Calculated properties

| Compound | Space group | Case | Method | Remark | Result | experiment |
|---|---|---|---|---|---|---|
| Bi₃SbTe₆ | - | ultrathin sheet, +2.4% uniaxial strain along a shortest lattice vector, other dimensions held | HSE06@PBE | - | theoretical smallest valence-to-conduction band gap at the same k-point 1.525 eV | - |
| zinc-blende AlP | - | +3% biaxial strain in the (111) plane | PBE | - | ε∞ (isotropic average) 8.269; directionally averaged long-wavelength refractive index 2.876; double refraction (ne − no) -0.054 | unstrained AlP (F-43m): electronic permittivity 7.54; unstrained AlP (zincblende, F-43m): refractive index 3 (300 K) |
| GdRuNiSi2 | I-4m2 | +1.5% uniaxial strain along [001] | LDA (VWN) | - | D(E) averaged from about 0.2 eV below to about 0.2 eV above EF 0.518 states/eV per atom; spin polarization ratio near the Fermi energy -1.84 %; maximum atom-resolved spin moment 6.943 Bohr magnetons | - |
| Mo₃WTe₈ | Pm | - | PBE+D3(BJ) | - | D(E) averaged from about 0.4 eV below to about 0.4 eV above EF 0.351 states/eV per atom | - |
| Mg5In | P-62m | -0.75% uniaxial strain along [0001] | SCAN | doubtful | D(E) averaged from about 0.2 eV below to about 0.2 eV above EF 0.420 states/eV per atom | - |
| SnGeSe₄ | - | ultrathin sheet | HSE06+D3(BJ) | - | theoretical bandgap energy 0.88 eV | - |
| CuHf | Cm | - | PW91 | - | D(E) averaged from about 0.2 eV below to about 0.2 eV above EF 0.848 states/eV per atom | - |
| cubic TiSrO₃ | Pm-3m | - | LDA | without LO-TO splitting | highest optical phonon frequency at Γ 565 1/cm | highest zone-centre phonon 546.1 cm⁻¹ (cubic perovskite, single crystal, 300 K, FTIR reflectivity) |